fergusonite YNbO4: theory against experiment

Volume
- lab: 12.36 Å³/atom (diffraction)
- lab: 12.22 Å³/atom (diffraction)
- calculated, PBEsol: 12.08 Å³/atom
- calculated, vdW-DF-cx: 12.2 Å³/atom
- calculated, r²SCANh: 12.22 Å³/atom
- calculated, LDA: 11.73 Å³/atom
- calculated, PBE: 12.58 Å³/atom
- calculated, rev-vdW-DF2: 12.32 Å³/atom
- calculated, MACE-MPA-0+D3(BJ) (machine-learned potential): 12.59 Å³/atom
- calculated, r²SCAN+U: 12.31 Å³/atom
- calculated, HSE06: 12.23 Å³/atom
- calculated, SevenNet-0 (machine-learned potential): 12.79 Å³/atom
- calculated, r²SCAN: 12.31 Å³/atom
- calculated, PET-OMAD-S+D3(BJ) (machine-learned potential): 11.85 Å³/atom
- calculated, HSEsol: 11.9 Å³/atom
- calculated, vdW-DF: 13.07 Å³/atom

Density
- lab: 5.52 g/cm³
- lab: 5.57 g/cm³ (β-fergusonite, calculated from cell)
- calculated, PBEsol: 5.632 g/cm³
- calculated, PBE: 5.41 g/cm³
- calculated, HSE06: 5.56 g/cm³
- calculated, r²SCAN+rVV10: 5.58 g/cm³
- calculated, HSEsol: 5.72 g/cm³
- calculated, r²SCANh: 5.57 g/cm³
- calculated, LDA: 5.8 g/cm³
- calculated, rev-vdW-DF2: 5.52 g/cm³
- calculated, r²SCAN+U: 5.53 g/cm³
- calculated, r²SCAN: 5.53 g/cm³

Band gap
- lab: 4.56 eV (monoclinic fergusonite, powder, 300 K, diffuse reflectance)
- lab: 4.3 eV (optical gap, luminescence excitation spectrum)
- calculated, GW (G0W0@r²SCAN): 5.45 eV
- calculated, G0W0 with spin-orbit coupling: 5.73 eV
- calculated, SCAN+rVV10: 4.02 eV
- calculated, PBE0@PBE: 6.36 eV
- calculated, PBE0: 5.98 eV
- calculated, PBEsol: 3.56 eV
- calculated, r²SCAN: 4.14 eV
- calculated, LDA: 3.58 eV
- calculated, LAK: 4.21 eV
- calculated, PBE: 3.60 eV
- calculated, mBJ: 4.40 eV
- calculated, HSE06: 5.24 eV
- calculated, evGW0@r²SCAN: 5.73 eV
- calculated, DD-r²SCANH with spin-orbit coupling: 6.11 eV